GGA-PBEsol predicts that SnSi2C3 in P3m1 (remark: doubtful: it includes the strain energy of another functional's geometry) has a formation energy of 0.22 eV per atom.
Stillinger-Weber (force field) predicts that HgZnTe2 in R3m, no. 160 (-1.2% (0001) biaxial strain) has an energy difference ΔE with respect to the unstrained lattice of 2.334 meV/atom and a direction-averaged in-plane stress σip (positive for tension) of -1.004 GPa.
GGA-PBEsol predicts that Heusler MnRu2Si in Fm-3m (remark: not the ground state) has a formation energy of -0.47 eV per atom.
Measurements on Tl (P63/mmc) find a volume of 28.04 Å³/atom (5 K, diffraction). MACE-MPA-0 (machine-learned potential) predicts that fcc thallium metal has an atomic volume of 31.3 Å³ per atom.
GGA-PBEsol gives vanadium diarsenide (VAs2) in P6_222, no. 180 a formation energy of -0.08 eV per atom.
As measured, unstrained ScPb2TaO6 (perovskite) has a refractive index of 2.589 (single crystal, at 457 nm, prism critical angle). GGA-PBEsol predicts that ScPb2TaO6 in Pmm2 (+1% biaxial strain in the (001) plane, other dimensions held) has a lowest zone-centre optic mode frequency (negative when imaginary) of -97.33 cm⁻¹, an average electronic part of the relative permittivity of 6.391 and a directionally averaged long-wavelength refractive index of 2.528.
GGA-PBEsol gives La2Pd2ZnSn in Pc (+1.2% biaxial strain in the (100) plane) an atomic volume of 22.8 Å³ per atom.
LAK predicts that SnGeSiO6 in P2, no. 3 (remark: doubtful) has a hole effective mass (harmonic mean over directions) of 2.946 m_0.
AM05 predicts that half-Heusler ZrPtGe in F-43m (on the lattice of TiPtGe) has a computed band gap of 1.43 eV.
LDA predicts that SrMnIn2 in I4/mmm (remark: not the ground state) has a DOS within ~0.2 eV of EF of 0.867 states/eV per atom, a spin polarization near EF of -22.55 % and a maximum site-projected spin moment of 3.562 μ_B.
GGA-PBEsol predicts that Cu4Cl3Br in P3m1 (+2.4% uniaxial strain along [1-100]) has an a-axis length of 3.825 angstrom, a lattice constant c of 12.45 angstrom, a mass density of 4.727 g cm⁻³, a mean NN distance of 2.298 angstrom, a shortest Cu–neighbor distance in the first coordination shell of 2.250 angstrom and a longest Cu bond length in the first coordination shell of 2.419 angstrom.
SevenNet-l3i5 (machine-learned potential) gives InGa4AlAs6 in P3m1, no. 156 a K0 of 55 GPa.